Simulation summary

Within DFT (PBEsol), Al2S2Te in I41md, #109 is found to have an elastic constant C33 of 52.08 GPa, an elastic constant C44 of 21.84 GPa, a highest zone-centre vibration of the computed cell of 474.5 cm⁻¹, a Poisson's ratio (Hill average) of 0.209, a longitudinal speed of sound in a polycrystal of 4.083 km/s and a transverse speed of sound in a polycrystal of 2.475 km/s.
Within PET-MAD-S 1.6 (machine-learned potential), Al2Cu2Ag3 in R3m, #160 (remark: without LO-TO splitting) is found to have a highest zone-center phonon frequency of 300 cm⁻¹.
Within r2SCANh, Al substituting for Ga in AgCd2GaS2Se2 in Pm (1 in 4) is found to have a calculated widest gap near the Fermi level of 0.221 eV and a calculated gap between filled and empty levels of 0.221 eV.
A thin film exposing the (11-20) face of ZnTaTiC (about 9 Å thick (on the ordered crystal's own axes)) was studied in DFT (PBEsol), where its density of states within about 0.2 eV of the Fermi level equals 0.624 states/eV per atom.
Within DFT (r2SCAN), the (001) facet of Sn3Au3Sr in Pmmn, #59 (9.5 Å film) is found to have a mean distance to the nearest neighbour of 2.880 Å, a distance between the film's outermost nuclei of 7.622 Å and a shortest distance between two atoms of 2.781 Å.
The (010) facet of CoLaC2 in Cc, #9 (10.8 Å film) was studied in DFT (r2SCAN), where its surface energy equals 1.34 J/m².
Within DFT (PBEsol), the (100) facet of SnCd2O4 in C2/m, #12 (10.0 Å film) is found to have an electron affinity of 5.46 eV.
A Hf dopant on a Ti site (site 4 of 4) in Ti8CN4 in P-4m2, #115 (1 in 16) was studied in SCAN+rVV10, where its density of states within about 0.4 eV of the Fermi level equals 0.495 states/eV per atom.
Within MACE-MPA-0 (machine-learned potential), Sr3Ca5 in R-3m is found to have a bulk modulus of 15 GPa.
RhCs3F6 in R-3, #148 was studied in DFT (r2SCAN), where its lattice constant a equals 6.833 Å and its lattice constant c equals 15.82 Å.
Within DFT (LDA), the (100) surface of CaNiSb2 in P4/nmm (8.6 Å film) (remark: doubtful) is found to have a density of states within about 0.2 eV of the Fermi level of 0.410 states/eV per atom.
A thin film exposing the (001) face of In3Au4Pd2 (about 8 Å thick (on the ordered crystal's own axes)) was studied in DFT (PBEsol), where its lattice constant a equals 9.715 Å, its lattice constant b equals 12.84 Å, its mean distance to the nearest neighbour equals 2.713 Å and its height between the outermost atoms equals 6.992 Å.
Within HSE06+D3(BJ), a 2D sheet of PtTe2 in P63mc, #186 (3 layers) (remark: doubtful) is found to have a work function of 4.30 eV. In experiments on PtTe2 (1T, P-3m1), the work function is 4.65 eV (single crystal, (001) face, ultraviolet photoelectron spectroscopy).
Cd5STeSe3 in Pm, #6 was studied in DFT (r2SCAN), where its mean electron effective mass equals 0.10 electron masses.
Within DFT (r2SCAN), AlIn2PAs2 in I-4m2, #119 is found to have a formation energy of -0.45 eV per atom.
Within PET-OMAD-S (machine-learned potential), a neutral Sr vacancy (site 4 of 4) in In3Sr7O2 in P2/m, #10 (24-atom cell, from the pure elements) is found to have a formation energy of 1.18 eV.